Calculated properties

- CuCNSe in Cmc21: HSE06 hybrid DFT average volume per atom 20.5 Å³/atom
- arsenopyrite-type rhodium diantimonide (0 0 1) surface, t_film = 12.0 Å: DFT-LDA (remark: doubtful: it includes the strain energy of another functional's geometry) specific surface energy 1.06 J/m²
- Au4Cu2Li2Zn in C2/m: HSE06 hybrid DFT formation enthalpy -0.29 eV/atom
- scheelite-type lutetium orthovanadate, Ag atom occupying a vanadium lattice site (Ag_{V}), 1 of 4 replaced: DFT (PBEsol) theoretical width of the largest electronic gap close to E_F 0.962 eV, theoretical energy of the lowest unoccupied state relative to the highest occupied state 0.510 eV [measured: undoped LuVO4 (I41/amd): band gap = 3.76 eV (optical absorption)]